According to DFT-PBE, ordered Sn0.2Si0.8C [R3m] has a unit-cell parameter a of 3.194 angstrom, a c-axis lattice parameter of 39.41 angstrom, a theoretical density of 4.165 g/cm3, an average nearest-neighbor distance of 1.910 angstrom, a shortest C–neighbor distance in the first coordination shell of 1.850 angstrom and a maximum first-shell bond length around carbon of 2.065 angstrom.

At the DFT-PBE level, AuCuNiSn [Pmn21] (ε_[001] = -0.5%, uniaxial) shows a unit-cell parameter a of 4.445 angstrom, a cell length b of 4.760 angstrom, a c-axis lattice parameter of 5.876 angstrom, a theoretical density of 11.70 g/cm3, an average nearest-neighbor distance of 2.700 angstrom and a shortest Au–neighbor distance in the first coordination shell of 2.710 angstrom.

At the DFT-r2SCAN level, Ag3AsS3 [C2/c] (ε_[001] = -2%, uniaxial) shows a unit-cell parameter a of 12.02 angstrom, a cell length b of 6.417 angstrom, a c-axis lattice parameter of 16.61 angstrom, a theoretical density of 5.431 g/cm3, an average nearest-neighbor distance of 2.360 angstrom and a shortest Ag–neighbor distance in the first coordination shell of 2.458 angstrom. In the lab, Ag3AsS3 (C2/c) shows a = 12.02, b = 6.262, c = 17.08 Å (structure refinement, on the paper's own axes). In the lab, unstrained Ag3AsS3 (xanthoconite, C2/c) shows a density of 5.5 g/cm³.

According to DFT-PBEsol, GeSi5 [P2/m] (pressure: 1 GPa) has a unit-cell parameter a of 6.672 angstrom, a cell length b of 3.857 angstrom, a c-axis lattice parameter of 9.434 angstrom, a theoretical density of 2.914 g/cm3, an average nearest-neighbor distance of 2.349 angstrom and a shortest Ge–neighbor distance in the first coordination shell of 2.376 angstrom.

According to DFT-PBEsol, BiFeO3 [R3m] has a unit-cell parameter a of 5.438 angstrom, a c-axis lattice parameter of 6.898 angstrom, a theoretical density of 8.823 g/cm3, an average nearest-neighbor distance of 1.989 angstrom, a shortest Bi–neighbor distance in the first coordination shell of 2.270 angstrom and a maximum first-shell bond length around bismuth of 2.270 angstrom. In the lab, BiFeO3 (R3c) shows a density of 8.37 g/cm³.

According to r²SCAN+rVV10, TlBiMo2O6 [Pmm2] (+1.5% isotropic strain within the (100) plane) has a unit-cell parameter a of 4.089 angstrom, a cell length b of 8.171 angstrom, a c-axis lattice parameter of 3.967 angstrom, a theoretical density of 8.785 g/cm3, an average nearest-neighbor distance of 2.110 angstrom and a shortest O–neighbor distance in the first coordination shell of 1.932 angstrom.

At the DFT-PBEsol level, ordered SnS1.5Se0.5 [Ima2] (-1% isotropic strain within the (001) plane) shows a unit-cell parameter a of 7.402 angstrom, a cell length b of 10.35 angstrom, a c-axis lattice parameter of 7.391 angstrom, a theoretical density of 4.841 g/cm3, an average nearest-neighbor distance of 2.587 angstrom and a shortest Sn–neighbor distance in the first coordination shell of 2.567 angstrom.

According to DFT-PBE, TiGeSi2N4O2 [P1] (ε_[010] = +1%, uniaxial) has a unit-cell parameter a of 5.089 angstrom, a cell length b of 5.566 angstrom, a c-axis lattice parameter of 5.515 angstrom, a theoretical density of 3.173 g/cm3, an average nearest-neighbor distance of 1.714 angstrom and a shortest Ge–neighbor distance in the first coordination shell of 1.790 angstrom.

According to DFT-PBEsol, Ti2MoCN2 [P3m1] has a unit-cell parameter a of 2.998 angstrom, a c-axis lattice parameter of 7.433 angstrom, a theoretical density of 6.648 g/cm3 and an average nearest-neighbor distance of 2.102 angstrom.

According to DFT-PBEsol, In2Ga3AlSb6 [Pmm2] (-1.2% isotropic strain within the (100) plane) has a unit-cell parameter a of 4.464 angstrom, a cell length b of 13.14 angstrom, a c-axis lattice parameter of 6.184 angstrom, a theoretical density of 5.477 g/cm3, an average nearest-neighbor distance of 2.670 angstrom and a shortest In–neighbor distance in the first coordination shell of 2.780 angstrom.

At the PBE+U level, Nd3Fe5HfO14 [P321] shows a unit-cell parameter a of 8.245 angstrom and a c-axis lattice parameter of 5.281 angstrom.

At the DFT-PBEsol level, LiGaVS4 [Imma] shows a unit-cell parameter a of 6.714 angstrom, a cell length b of 7.197 angstrom, a c-axis lattice parameter of 10.41 angstrom, a theoretical density of 3.377 g/cm3, an average nearest-neighbor distance of 2.360 angstrom and a shortest S–neighbor distance in the first coordination shell of 2.337 angstrom.

According to DFT (LDA), Fe3Co [Cmmm] (-1.5% uniaxial strain along [001]) has a unit-cell parameter a of 2.769 angstrom, a cell length b of 3.895 angstrom, a c-axis lattice parameter of 7.680 angstrom, a theoretical density of 9.082 g/cm3, an average nearest-neighbor distance of 2.366 angstrom and a shortest Co–neighbor distance in the first coordination shell of 2.364 angstrom.

According to PBE+U, Mn2Re2O7 [I41/amd] has a unit-cell parameter a of 7.207 angstrom and a c-axis lattice parameter of 10.25 angstrom.

At the PBE+D3(BJ) level, ordered Se1.5S5.5As [P-1] (ε_[001] = +1.6%, uniaxial) shows a unit-cell parameter a of 7.753 angstrom, a cell length b of 9.534 angstrom, a c-axis lattice parameter of 11.25 angstrom, a theoretical density of 3.382 g/cm3, an average nearest-neighbor distance of 2.194 angstrom and a shortest As–neighbor distance in the first coordination shell of 2.140 angstrom.

At the DFT-r2SCAN level, GeSiO4 [Imm2] (at 2.5 GPa) shows a unit-cell parameter a of 5.398 angstrom, a cell length b of 8.414 angstrom, a c-axis lattice parameter of 9.288 angstrom, a theoretical density of 2.594 g/cm3, an average nearest-neighbor distance of 1.627 angstrom and a shortest Ge–neighbor distance in the first coordination shell of 1.709 angstrom.